r²SCAN run on Al₁₅Ti₈IrO₄₀ (P1) finished: ion-clamped dielectric constant (r²SCAN) = 4.10
r²SCAN run on Co₂₁Cu₆Al₂₅Ge₂ (Cmmm) finished: ρ = 6.39 g/cm^3, formation energy with respect to competing phases = 25 meV/atom, cohesive energy Ec = 4.52 eV atom⁻¹, Fermi-level density of states = 0.27 per eV per atom
r2SCAN+rVV10 run on Mg₂TlSn₂As₅ (C222₁) finished: ρ = 5.18 g/cm^3, formation energy with respect to competing phases = 56 meV/atom, cohesive energy Ec = 3.09 eV atom⁻¹
r²SCAN run on Li2Te2O5 (Pbcn) finished: enthalpy of formation = -1.5 eV atom⁻¹
r2SCAN+rVV10 run on Ti5Ru8Sn3 (Pm-3m), (211) surface finished: surface energy σ = 3.0 J m⁻²
r2SCAN+rVV10 run on GeSi₁₁C₁₂ (P31m) finished: V/N = 10 Å^3/atom
r²SCAN run on HfTiIr₂ (P4/mmm) finished: enthalpy of formation = -0.9 eV atom⁻¹
r²SCAN run on CaGa₄ (I4/mmm), (100) surface plane finished: surface energy σ = 0.7 J m⁻²
DD-r2SCANH with spin-orbit coupling run on Cd₃Zn₇Al₄Se₁₅ (P1) finished: calculated bandgap energy = 3.0 eV
a fit to the RPA's screening (on r2SCAN's bands) run on MgS₂O₇ (Pa-3) finished: reciprocal screening length = 1.35 Å⁻¹
r2SCAN+rVV10 run on Mg₃CdSe₄ (P-43m) finished: net magnetization = 0.0 μ_B/atom
r2SCAN+rVV10 run on MgIn2Se4 (Imma) finished: Eb (hydrogenic donor) = 5.2 meV, effective donor Bohr radius aD = 93.9 Å, ε_static (point-charge screening) = 14.7
an estimate of Ce³⁺'s light (r2SCAN+U ΔSCF and a learned potential's force constants, scaled to measurement) run on BaCa3Mg8N8 (P-3m1) finished: est. Ce(III) 5d-to-4f transition energy in emission = 1.65 eV
r²SCAN run on Ti₄NiCd₄ (I4/mmm) finished: enthalpy of formation = -0.1 eV atom⁻¹
HSE06 run on RbCuGaSb₂O₈ (P4₂/m) finished: calculated direct gap Eg^dir = 2.90 eV
r2SCAN+rVV10 run on CsRbSnTeS₂ (C2/m) finished: enthalpy of formation = -1.0 eV atom⁻¹
r²SCAN run on Sr₄PdO₅ (I4/m) finished: largest atom-resolved magnetic moment = 1.12 Bohr magnetons, net magnetization = 0.00 T, ferromagnetic stabilization energy relative to the lowest competing magnetic order = -137 meV per magnetic atom
r2SCAN+U run on NiMo₂O₇ (P2₁), (001) surface plane, on: cation finished: energy change upon H₂O adsorption on a metal or metalloid ion = -1.00 eV, energy change upon NH₃ adsorption on a metal or metalloid ion = -1.40 eV, cation-site adsorption energy of H₂O relative to that of NH₃ = 0.40 eV
r2SCAN+rVV10 run on zincblende ZnTe, (110) surface plane finished: EA (semi-local DFT) = 3.52 eV, semilocal ionisation potential IP = E_vac − EV = 5.36 eV; vs measured: ionisation energy = 5.76 eV ((110) face); ZnTe (zincblende, F-43m): electron affinity = 3.53 eV (300 K)
r2SCAN+U run on Ba₇Cu₄Ir₄SbO₂₄ (P1) finished: enthalpy of formation = -1.8 eV atom⁻¹
r²SCAN run on MgCdZn₂S₄ (P-4m2) finished: enthalpy of formation = -1.1 eV atom⁻¹
r2SCAN+rVV10 run on Ba2P2S6 (P21/c) finished: V/N = 26 Å^3/atom; vs measured: volume = 25.44 Å³/atom (diffraction)
r²SCAN run on NaWO₃ (Pnma), (100) surface plane finished: work function Φ = 3.6 eV
G0W0@r2SCAN run on Ca₃SiO₅ (P6₃mc) finished: calculated minimum direct gap minus fundamental gap from G0W0, excluding exciton binding = 0.00 eV